Simulation summary

crystal, symmetry, case, functional, remark, result, experiment
SrMg₁₁Ni, P-1, "Va_Mg× center (next to 10 Mg), periodic cell with 26 atoms", DFT (LDA), -, density of states within about 0.4 eV of the Fermi level 0.544 states/eV per atom, -
RhGa4, P-421c, -, rSCAN, doubtful: it includes the strain energy of another functional's geometry, formation energy -0.3 eV/atom, -
Sr₂In₂O₅ (100), C2/m, film 4.8 angstroms in thickness, DFT-HSE06, -, calculated band gap 2.3 eV, -
LaPd₄Zn₇Ga, Cm, two widely spaced dopants, DFT-HSE06, "doubtful: the cells may differ in a second way, such as a distortion that only some of them made, so their differences needn't come from the stated change", density of states within about 0.4 eV of the Fermi level 0.380 states/eV per atom, -
TaVPd2, P4mm, -, DFT-r2SCAN, -, calculated band gap 0.0 eV, -
ordered Ta₀.₅Nb₀.₅WCo₃Ni₃, Imm2, -, DFT-PBEsol, -, bulk modulus 276 GPa, -
Ba₃FeSb₂O₆ (10-10), P-3m1, film 5.0 angstroms in thickness, MACE-MPA-0 (machine-learned potential), not the ground state, surface energy 0.7 J/m2, -
BaPdZn2, R3m, "(11-20) surface, 4.4 Å film", DFT-r2SCAN, -, density of states within about 0.2 eV of the Fermi level 0.602 states/eV per atom, -
A15 Mo₃Ge, -, "Cu_Ge center, 1 out of 8", DFT-PBEsol, -, density of states within about 0.4 eV of the Fermi level 0.487 states/eV per atom, -
W₄Ag, I4/m, "Pd_Ag center, 1 out of 5", rMS-RPBEl, -, density of states within about 0.4 eV of the Fermi level 0.794 states/eV per atom, -
Zr₂IrP, P-1, -, r2SCAN+SOC, -, density of states within about 0.4 eV of the Fermi level 0.615 states/eV per atom, -
ordered Hf₀.₄Zr₀.₆C (100), C2/m, film 14.2 angstroms in thickness, DFT-PBEsol, -, density of states within about 0.2 eV of the Fermi level 0.378 states/eV per atom, -
V2Pt, Fmmm, "(001) surface, 11.7 Å film", optB88-vdW, -, work function 4.6 eV, -
GeSi3, P-4m2, "neutral Ge vacancy (site 1 of 2), 48-atom cell", DFT (LDA), doubtful: a label or description may not fit the structure that was computed, calculated gap between filled and empty levels 0.000 eV, -
orthorhombic CaVO3, Pnma, -, DFT-r2SCAN, -, lattice constant a 5.328 Å; lattice constant b 7.497 Å; lattice constant c 5.292 Å, b = 7.521 Å (on the paper's own axes)
Rh5Zn, P4/mmm, "(101) surface, 13.1 Å film", r2SCAN+D3(BJ)-ATM, -, calculated band gap 0.0 eV, -